Task: estimate the DFT-LDA result for tetragonal WMoO6 (#139) (under 5 GPa).
Answer: theoretical band gap 0.18 eV

Task: estimate the DFT (PBE) result for orthorhombic Pt4GeSi3 (#36) (+1% biaxial (001) strain at constant perpendicular cell length).
Answer: theoretical band gap 0.00 eV

Measurements on GaSe (P-6m2) find a band gap of 1.95 eV (epsilon (2H) layered polytype, optical absorption).
Q: What does HSE06@PBE give for 2H epsilon-GaSe?
A: The theoretical band gap is 1.53 eV.

Task: estimate the GW (G₀W₀@PBE) result for Hf3ZrO8 (P-43m).
Answer: theoretical band gap 5.68 eV

Task: estimate the hybrid DFT (HSE06) result for orthorhombic SnSiO4 (#65) (at the lattice parameters of GeSiO4).
Answer: theoretical band gap 6.36 eV

Task: estimate the rev-vdW-DF2 result for trigonal TaMoS2Te2 (#156) (under 1 GPa).
Answer: theoretical band gap 0.00 eV

Task: estimate the DFT-LDA result for sederholmite (NiSe).
Answer: theoretical band gap 0.00 eV

Q: What does LAK give for BaPbRu2O6 (P42/mcm)?
A: The theoretical band gap is 0.00 eV.

In experiments on SiC (F-43m), the band gap is 2.36 eV (3C, 300 K).
Task: estimate the AM05 result for 3C-SiC (#216).
Answer: theoretical band gap 1.27 eV

Task: estimate the DFT (PBEsol) result for trigonal TiSi2C2Sn (#156) (under 2 GPa).
Answer: theoretical band gap 0.00 eV

Task: estimate the DFT (r2SCAN) result for trigonal SnSi7C8 (#156).
Answer: theoretical band gap 1.16 eV

Experiment gives Ga2AlN3 (alloy, P63mc) a band gap of 4.09 eV (film, photoluminescence peak).
Task: estimate the PBE0@PBE result for Ga2AlN3 (Cm) (-0.75% biaxial strain in the (001) plane).
Answer: theoretical band gap 4.40 eV

Task: estimate the GW (G₀W₀@PBE) result for orthorhombic Al3As2Sb (#44).
Answer: theoretical band gap 1.68 eV

Q: What does r2SCAN+D3(BJ) give for rhombohedral SnSTe (#160)?
A: The theoretical band gap is 0.00 eV.

Task: estimate the hybrid DFT (HSE06) result for orthorhombic LaAgSe2 (#19).
Answer: theoretical band gap 2.44 eV

Task: estimate the DFT (PBEsol) result for rhombohedral KLiTaNbO6 (#146).
Answer: theoretical band gap 2.71 eV

In experiments on unstrained GeO2 (amorphous), the optical gap is 5.63 eV.
Q: What does hybrid DFT (HSE06) give for hexagonal GeO2 (#180) (at the lattice parameters of TiO2)?
A: The theoretical band gap is 3.23 eV.

Q: What does HSE06@PBE give for orthorhombic Cs4ClBr3 (#65) (-1.5% biaxial (001) strain at constant perpendicular cell length)?
A: The theoretical band gap is 5.59 eV.

Q: What does DFT (PBEsol) give for rhombohedral InGaAl2O6 (#146) (uniaxially strained by -2% along [0001])?
A: The theoretical band gap is 3.21 eV.

In the lab, TiO2 (I41/amd) shows a band gap of 3.2 eV (anatase, bulk).
Task: estimate the r2SCANh result for anatase (TiO2).
Answer: theoretical band gap 3.34 eV

Experiment gives SiO2 (quartz, P3121) at ambient pressure a band gap of 9.0 eV (approximate).
Task: estimate the PBE0+D4 result for quartz (SiO2) (#154) (under 3 GPa).
Answer: theoretical band gap 8.66 eV

When LuPO4 (I41/amd) is measured, the band gap is 8.27 eV (approximate).
Q: What does PBE+D3(BJ) give for hexagonal LuPO4 (#181)?
A: The theoretical band gap is 5.55 eV.

As measured, unstrained ZrSiO4 (body-centred tetragonal, I41/amd) has a band gap of 6.5 eV (approximate).
Task: estimate the DFT (PBEsol) result for ZrSiO4 (I41/amd) (+1.5% uniaxial strain along [001]).
Answer: theoretical band gap 4.67 eV

In experiments on WMoS4 (alloy, P63/mmc), the band gap is 1.4 eV (photoluminescence at ambient conditions).
Q: What does DFT (PBE) give for monoclinic WMoS4 (#9)?
A: The theoretical band gap is 0.94 eV.